We ran r²SCAN on ordered Al0.8Ga0.2N in Immm, no. 71 (-3.6% biaxial (001) strain at constant perpendicular cell length) (remark: without LO-TO splitting) and found that its highest zone-center phonon is 850 cm-1.
When rock-salt CaO in Fm-3m (+2% biaxial strain in the (110) plane, other dimensions held) is calculated with BLYP+D3 (remark: without LO-TO splitting), the highest zone-center phonon is 269 cm-1. Experiment gives unstrained CaO (Fm-3m) a highest zone-centre phonon of 311 cm⁻¹.
When ordered Si0.5Sn0.5 in P63mc, no. 186 (under biaxial strain of -0.5% in the (0001) plane) is calculated with GGA-PBEsol (remark: without LO-TO splitting), the highest zone-center phonon is 349 cm-1.
We ran rev-vdW-DF2 on Cs3Ag2I in P4/mmm, no. 123 (remark: without LO-TO splitting) and found that its highest zone-center phonon is 75 cm-1.
We ran GGA-PBEsol on Rb2ZrCl2I4 in C2/m, no. 12 (under biaxial strain of +0.5% in the (001) plane) (remark: without LO-TO splitting) and found that its highest zone-center phonon is 309 cm-1.
When CsCdSb in P63/mmc is calculated with PBEsol+D3(BJ) (remark: without LO-TO splitting), the highest zone-center phonon is 182 cm-1.
When wolframite-type nickel tungsten oxide is calculated with HSE (remark: not the ground state; without LO-TO splitting), the highest zone-center phonon is 915 cm-1. Measurements on NiWO4 (P2/c) find a highest zone-centre phonon of 887 cm⁻¹ (powder, Raman scattering).
We ran HSE on PtTe2 (platinum ditelluride) in P-3m1, no. 164 (under biaxial strain of -0.8% in the (0001) plane) (remark: without LO-TO splitting) and found that its highest zone-center phonon is 180 cm-1.
When AgTaCl6 in R-3, no. 148 (at 0.5 gigapascals) is calculated with PET-OMAD-S (machine-learned potential) (remark: without LO-TO splitting), the highest zone-center phonon is 368 cm-1.
We ran SevenNet-l3i5 (machine-learned potential) on hexagonal Pd2Ge in P-62m, no. 189 (+3.6% shear, axes [0001] and [11-20]) (remark: without LO-TO splitting) and found that its highest zone-center phonon is 219 cm-1.
We ran GGA-PBEsol on LiVS3 in Cm, no. 8 (remark: without LO-TO splitting) and found that its highest zone-center phonon is 545 cm-1.
When KTaAs2 in I-42d, no. 122 (+1.6% biaxial (001) strain at constant perpendicular cell length) is calculated with GGA-PBEsol (remark: without LO-TO splitting), the highest zone-center phonon is 295 cm-1.